DFT results

Q: What does r²SCAN give for La2PtNiB2N2 (space group P-4m2)?
A: The heat of formation is -1.17 eV/atom.

Q: What does PET-OMat-S+D3(BJ) (machine-learned potential) give for Sr6ZrO8 (space group Fm-3m)?
A: The arithmetic mean of the Voigt and Reuss shear moduli is 55.79 GPa, the aggregate Young's modulus Y (VRH) is 137.9 GPa, the single-crystal elastic constant C11 is 167.9 GPa, the single-crystal elastic constant C12 is 46.80 GPa, the single-crystal elastic constant C44 is 52.82 GPa and the Poisson's ratio (Voigt–Reuss–Hill average) is 0.236.

Q: What does r²SCAN give for SrCa₃N₂F₂ (space group R-3m, no. 166)?
A: The volume per atom is 16.3 Å^3/atom.

Task: estimate the HSE06 result for IrCuZnGa (space group I-4m2, no. 119).
Answer: electronic DOS in a window of about ±0.2 eV centered on the Fermi energy 0.238 states/eV per atom and ⟨v_F⟩ 9.076 10⁵ m/s

Task: estimate the LDA result for RbAgSnCl6 (space group P312).
Answer: heat of formation -1.23 eV/atom

Task: estimate the EAM (force field) result for TiPt2Cu (space group I4/mmm).
Answer: bulk modulus K 207 GPa

Q: What does SG4 give for Lu (space group P63/mmc) (+3% biaxial strain in the (11-20) plane)?
A: The theoretical band gap is 0.00 eV.
Experimentally, unstrained Lu (P63/mmc) has a band gap of 0 eV (a metal, no gap).

Task: estimate the r²SCAN+D4 result for K2TlAsCl6 (space group R3).
Answer: theoretical E_g^dir 2.453 eV

Task: estimate the PBEsol result for CsK₂F₃ (space group P-3m1, no. 164).
Answer: lowest zone-center optical phonon frequency (negative if imaginary) 58.69 cm^-1, one-third of the trace of the high-frequency dielectric tensor 2.195, directionally averaged long-wavelength refractive index 1.482 and Δn (n_e − n_o) -0.015

Q: What does rev-vdW-DF2 give for BaNi₃Cu₂ (space group P6/mmm, no. 191)?
A: The electronic DOS in a window of about ±0.2 eV centered on the Fermi energy is 0.872 states/eV per atom.

Task: estimate the WC result for HgZn₃SeTe₃ (space group Pmm2, no. 25) (remark: doubtful: it includes the strain energy of another functional's geometry).
Answer: heat of formation -0.36 eV/atom

Task: estimate the r²SCAN result for zinc blende mercuric selenide (space group F-43m, no. 216) (-3% (111) biaxial strain).
Answer: theoretical band gap 0.00 eV
Experimentally, unstrained HgSe (F-43m) has a band gap of 0.0 eV (zero-gap material).

Task: estimate the PET-OMat-S (machine-learned potential) result for Nb₆PtGa (space group Pm-3, no. 200).
Answer: heat of formation -0.30 eV/atom

Q: What does PBEsol give for yttrium oxyorthogermanate (space group Cmc2₁, no. 36) (+2% (001) biaxial strain) (remark: without LO-TO splitting)?
A: The maximum zone-center phonon frequency (no LO-TO splitting) is 788 cm^-1.

Q: What does r²SCAN give for Rb₂VCl₃F (space group Immm, no. 71) (uniaxial strain ∥ [001]: +2.4%) (remark: not the ground state)?
A: The maximum site-projected spin moment is 2.407 Bohr magnetons, the strain energy is 1.986 meV atom⁻¹ and the σ (uniaxial, tension positive) is 0.993 GPa.

Task: estimate the PBEsol result for niobium diarsenide (space group C2/m, no. 12).
Answer: lowest zone-center optical phonon frequency (negative if imaginary) 131.6 cm^-1

Q: What does PBEsol give for CsCaAs (space group P4/nmm, no. 129)?
A: The arithmetic mean of the Voigt and Reuss shear moduli is 11.47 GPa, the aggregate Young's modulus Y (VRH) is 29.31 GPa, the single-crystal elastic constant C11 is 45.54 GPa, the single-crystal elastic constant C12 is 7.22 GPa and the single-crystal elastic constant C13 is 14.41 GPa.

Q: What does rVV10 give for In₄Se₅S (space group Cm, no. 8) (uniaxial strain ∥ [010]: +1.2%)?
A: The volume per atom is 26.7 Å^3/atom.

Task: estimate the HSE06+D3(BJ) result for Hf₂TiSe₄Te₂ (space group P3m1, no. 156) (under +4.5% shear between [11-20] and [0001]).
Answer: theoretical band gap 0.00 eV

Q: What does r²SCAN give for CsRbIn2O4 (space group I-4)?
A: The volume per atom is 20.2 Å^3/atom.

Q: What does N12 give for MgMn₂Au₂Sn (space group Imm2, no. 44) (remark: not the ground state; doubtful: it relaxed to a cell whose proportions differ from the given one's by over 8%)?
A: The magnetic moment is 1.15 μ_B/atom.

Q: What does PBEsol give for GeNb₂GaSb₂ (space group P-4m2, no. 115)?
A: The lowest zone-center optical phonon frequency (negative if imaginary) is 110.6 cm^-1.

Q: What does HSE06 give for Hf₄Sn₂Bi₅Sb (space group Fmm2, no. 42)?
A: The theoretical band gap is 0.00 eV.

Task: estimate the r²SCAN result for Cu₆Ge₂S (space group P-62m, no. 189) (remark: doubtful).
Answer: ⟨d_NN⟩ 2.477 angstrom